{"compound": "SrCu2Ga", "space_group": "R-3m, #166", "method": "DFT-PBEsol", "remark": "not checked against measurements", "e-ph coupling constant": 0.422, "transport electron-phonon coupling constant λ_tr along a": 0.410, "λ_tr,c": 0.505, "logarithmically averaged phonon energy ħω_log [meV]": 9.84}
{"compound": "amorphous-phase InGaZnO4", "system": "O atom (bonded to 2 Ga and 1 Zn; 3.58 Å from the defect) at interstitial H (charge -1; as H on metal; nearest metals In at 1.7 Å, Ga at 1.9 Å, Ga at 2.9 Å, In at 3.4 Å and In at 3.5 Å)", "method": "LAK on r2SCAN geometries", "remark": "such values missed their lab check; a learned potential made the glass; usually not the lowest form at this charge", "¹⁷O NMR quadrupolar coupling parameter C_Q [MHz]": 5.38}
{"compound": "an extra Cu atom in amorphous SiOCN with 11% H", "system": "charge +2, Fermi level at mid-gap, mean over cells' lowest sites", "method": "r2SCAN+rVV10 on r2SCAN geometries", "remark": "not checked against measurements; the glass is a bond-switching model", "insertion energy relative to bulk Cu [eV]": 4.72, "formation energy with μ_Cu set to the energy of an isolated Cu atom [eV]": 0.58}
{"compound": "gas-phase dissociative ionization e⁻ + GaMe2(OH) → GaMe2 + OH⁺ + 2 e⁻", "method": "CCSD(T)//ωB97X-D3(BJ)", "remark": "not checked against measurements", "thermochemical threshold at 0 K [eV]": 17.69}
{"compound": "BPSG dielectric containing three boron and two phosphorus atoms per 14 silicon atoms (represented by Si28B6P4O75)", "system": "reaction B-O + HCl → B-Cl + H-O of one molecule with one B-O bond, one reaction site chosen for a low transition state: 1.37 Å bond, attacked B 3-fold coordinated by O, leaving O linked to 1 B and 1 Si at 127° from the bond", "method": "r2SCAN on r2SCAN+rVV10 geometries", "remark": "the same calculation in r2SCAN+rVV10 missed its lab check on reaction energies; the glass is a bond-switching model; the attacked bond doesn't fully break", "energy of the product minus that of the free molecule plus the empty glass [eV]": 0.33}
{"compound": "m-ZrO2", "system": "P at an interstitial site", "method": "DFT-r2SCAN", "Q_Bader(P), q = +5 [e]": 3.88, "Q_Bader(P), q = +3 [e]": 2.38, "Q_Bader(P), q = +1 [e]": 1.03, "Q_Bader(P), q = -1 [e]": -0.20, "Q_Bader(P), q = -3 [e]": -1.23}
{"compound": "(0001) face of beta-Si3N4 carrying 6.0 NH2 and 6.0 NH groups per square nanometer", "system": "etch step (*N)2(*NH)Si(SH) + HF(g) → (*N)2(*NH)SiF + H2S(g) (HF replacing SH), 1.50 nm² surface cell", "method": "HSE06-D3(BJ)//r2SCAN+rVV10", "remark": "not checked against measurements", "ΔE_ads prior to reaction (< 0 when bound) [eV]": -0.45, "relative energy of the separated products (separated reactants = 0) [eV]": -0.71, "ΔE_rxn from isolated reactants to adsorbed products (before desorption) [eV]": -1.04, "desorption energy E_des of the volatile product [eV]": 0.32}
{"compound": "gas-phase reaction SiH3(NiPr2) + H2O → SiH3(OH) + HNiPr2", "method": "r2SCAN-D4//PBE0-D3(BJ)", "remark": "not checked against measurements; the barrier from the reactants' complex may be much higher", "apparent enthalpy barrier of the single step at 298 K, relative to infinitely separated reactants [kJ mol⁻¹]": 56.8}
{"compound": "MoCl* → Mo* + Cl* on I-precovered Mo(110) (6.2 I/nm²)", "system": "surface cell area 1.12 nm²", "method": "r2SCAN+rVV10//rev-vdW-DF2", "remark": "the same calculation in rev-vdW-DF2 missed its lab check on clean surfaces' barriers; the barrier may be too high, as the path starts above the reactants' lowest state", "activation energy from the adsorbed reactant [eV]": 0.64, "activation energy of the reverse reaction from the separately adsorbed products [eV]": 0.88, "ΔE_TS relative to the clean surface (gas-phase reference for both) [eV]": 1.22}
{"compound": "amorphous-phase Ga2O3", "system": "Ga atom (with a share of the trapped electrons; neighbours O at 1.88, 1.91 and 1.95 Å; nearest metal Ga at 2.44 Å; 3.81 Å from the defect) at interstitial H (charge -1; as a hydroxyl; nearest metals Ga at 2.4 Å, Ga at 2.5 Å, Ga at 2.5 Å, Ga at 2.6 Å and Ga at 2.7 Å)", "method": "LAK on r2SCAN geometries", "remark": "such values missed their lab check; a learned potential made the glass; metals trap two of the electrons, and in HSE06 such forms are almost never as stable as charge +1; includes a lasting rearrangement of the glass; the sign means little, as η is near 1", "⁷¹Ga QCC (C_Q) [MHz]": -20.3, "quadrupolar asymmetry": 0.99}
{"compound": "unimolecular decomposition of the isolated, weakly bound CH2FCl⁻ complex to CHFCl⁻ and atomic H", "method": "ωB97M-V//ωB97X-D3(BJ)", "remark": "not checked against measurements", "reaction energy for dissociation at 0 K [eV]": 3.32}
{"compound": "Sr-doped polar orthorhombic ZrO2 (Pca2₁) with Sr on 3.12% of cation sites and charge-compensating vacancies on 1.56% of O sites", "system": "(111) layer under equibiaxial strain of -1%, one Zr31SrO63 special quasi-random cell, domain-wall-free switching with interchange of spacer and polar sublayers", "method": "r2SCAN+rVV10", "remark": "this method missed its lab check; real films switch at far lower fields", "E_c (intrinsic, max. path slope, forward) [MV/cm]": 8.7, "intrinsic coercive field from max. dE/dP along the path, backward switching [MV/cm]": 5.9}
{"compound": "Li2AgSn", "space_group": "F-43m, #216", "method": "DFT-PBEsol", "unit-cell parameter a [Å]": 6.482, "experiment": "a = 6.552 Å (Li2EX series)"}
{"compound": "gaseous RhBr", "system": "name: rhodium monobromide", "method": "ωB97M-V without VV10//ωB97X-D3(BJ)", "remark": "not checked against measurements", "isotropic static electronic polarizability [Å³]": 9.38}
{"compound": "InBr3(CO)⁺ → InBr2(CO)⁺ + Br (gas phase)", "method": "ωB97M-V//ωB97X-D3(BJ)", "remark": "not checked against measurements", "reaction energy for dissociation at 0 K [eV]": 0.79}
{"compound": "Pb2ZrTiO6", "space_group": "R3m, #160", "system": "H at an interstitial site", "method": "DFT-HSE06", "remark": "a lower state may be missing; a charge may not be stable", "ZPL position for hole capture by a center of charge 0 [eV]": 3.26, "E_rel (h⁺ capture at q = 0) [eV]": 0.84, "mean phonon energy E_ph for capture of a hole by the 0 charge state [meV]": 79, "S (Huang–Rhys, lower bound) for h⁺ capture at q = 0": 10.6, "crossing-point barrier for nonradiative multiphonon hole capture by the center in charge state 0 [eV]": 1.72, "peak emission energy E_em for hole capture at charge 0 (if radiative) [eV]": 2.41}